Simulation summary

MnP-type IrSi [Pnma] | rev-vdW-DF2 | a: 5.558 Å | lattice parameter b: 3.281 Å | cell parameter along the c axis: 6.273 Å [measured: a = 5.546 Å (powder, on the paper's own axes)]
NaBH4 [P42/nmc] | LDA | volume: 8.2 Å3/atom
KAg2SbS4 [I-42m], on the r2SCAN+rVV10 structure | TASK | calculated electronic band gap: 1.20 eV
Cs2AgF4 [Cmce] | BEEF-vdW | volume: 23.8 Å3/atom [measured: Cs2AgF4 (I4/mmm): volume = 21.27 Å³/atom (diffraction)]
FeSiO3 [Pbca] | HSE06 | calculated min. direct gap: 3.28 eV
Ta2AlC MAX phase [P63/mmc] | r2SCAN | single-crystal elastic constant C11: 358 GPa | single-crystal elastic constant C13: 135 GPa | single-crystal elastic constant C33: 351 GPa
wurtzite CdSe | rVV10 | enthalpy of formation: -0.57 eV atom⁻¹ [measured: formation enthalpy = -32.6 kcal/mol (300 K)]
Th3N4 [R-3m] | vdW-DF-cx | enthalpy of formation: -1.75 eV atom⁻¹ [measured: formation enthalpy = -1315 kJ/mol (298 K)]
cubic In2O3, structure relaxed at the r²SCAN level | r2SCAN with independent particles and HSE06's gap, at long wavelengths | n: 1.99 | birefringence Δn: 0.000 [measured: refractive index = 1.9985 (minimum-deviation prism)]
CsErZnTe3 [Cmcm] | BEEF-vdW | volume: 37.8 Å3/atom [measured: volume = 35.01 Å³/atom (153 K, diffraction)]
barite-type SrSO4 | optB86b-vdW | a: 8.362 Å | lattice parameter b: 5.347 Å | cell parameter along the c axis: 6.883 Å [measured: a = 8.354, b = 5.346, c = 6.867 Å (single crystal, single-crystal X-ray diffraction, on the paper's own axes)]
perovskite EuMnO3 | B3LYP | a: 6.006 Å | lattice parameter b: 7.434 Å | cell parameter along the c axis: 5.428 Å [measured: a = 5.866, b = 7.448, c = 5.34 Å (diffraction, on the paper's own axes)]
Tl2CeP2S7 [P21/c] | PBE | enthalpy of formation: -0.75 eV atom⁻¹
C15 NbCr2 | PBE+D3 | isotropic shear modulus: 66.2 GPa | Young's modulus of a randomly oriented polycrystal: 182 GPa | Poisson's ratio of a randomly oriented polycrystal: 0.375 | single-crystal elastic constant C11: 321 GPa | single-crystal elastic constant C12: 204 GPa | single-crystal elastic constant C13: 204 GPa [measured: shear modulus = 79.6 GPa (experiment quoted from Chu et al. 1995), Young's modulus = 220 GPa (Laves), Poisson's ratio = 0.34 (experiment quoted from Chu et al. 1995)]
Bi3(TeO6)(BO3) [P63], structure relaxed at the r²SCAN level | HSE06 with spin-orbit coupling | calculated min. direct gap: 3.65 eV
rock-salt LiBr | rVV10 | enthalpy of formation: -1.60 eV atom⁻¹ [measured: formation enthalpy = -83.9 kcal/mol (NaCl type, 298 K)]
eitelite Na2Mg(CO3)2 | revPBE | B_0: 48 GPa [measured: bulk modulus = 71.1 GPa (single crystal, synchrotron single-crystal XRD in a diamond-anvil cell to 13.7 GPa)]
neodymium orthoferrite (NdFeO3) | optB88-vdW (remark: 4f moments left out) | spin moment at the Fe site: 3.53 μB [measured: ordered moment = 4.57 μB (for Fe, 43 K, neutron powder diffraction)]
Ba3GeS5 [Pnma] | optB88-vdW | volume: 27.7 Å3/atom [measured: volume = 27.49 Å³/atom (296 K, diffraction)]
SnGeS3 [P21/c] | HSE06, corrected for spin-orbit coupling | calculated min. direct gap: 2.53 eV [measured: band gap = 2.23 eV]
GdAl2 [Fd-3m] | r2SCAN+D4 | spin moment at the Gd site: 7.34 μB
KOH [P21/c] | AM05 | volume: 13.7 Å3/atom [measured: volume = 14.04 Å³/atom (diffraction)]
BaFeF4 [Cmc21] | LDA (remark: in its own antiferromagnetic order) | magnetic moment per atom: 0.00 μB/atom
9R-BaRuO3 [R-3m] | LAK | calculated electronic band gap: 0.27 eV
SrHfO3 [Pnma] | revPBE+D3 | enthalpy of formation: -3.35 eV atom⁻¹ [measured: formation enthalpy = -426.26 kcal/mol (298 K)]
CoPS3 [C2/m] | vdW-DF3-opt2 | enthalpy of formation: -0.30 eV atom⁻¹
tetragonal BiOBr [P4/nmm] | BEEF-vdW | volume: 23.7 Å3/atom [measured: volume = 20.64 Å³/atom (diffraction)]
BiPS4 [Ibca] | rev-vdW-DF2 | volume: 23.8 Å3/atom [measured: volume = 24.13 Å³/atom (diffraction)]
1T-VSe2 | BLYP (remark: it relaxed far from the starting structure) | calculated electronic band gap: 0.00 eV
CuSe3Br [Pmna] | SCAN | a: 14.330 Å | lattice parameter b: 4.817 Å | cell parameter along the c axis: 7.519 Å [measured: a = 14.363, b = 4.488, c = 7.696 Å (diffraction, on the paper's own axes)]
LaCu2 [P6/mmm] | r2SCAN0 | volume: 21.0 Å3/atom [measured: volume = 20.76 Å³/atom (diffraction)]
MgCr2O4 [Cmcm] | PBE0 | calculated electronic band gap: 4.77 eV [measured: MgCr2O4 (Fd-3m): optical gap = 1.95 eV (nanostructure, diffuse reflectance)]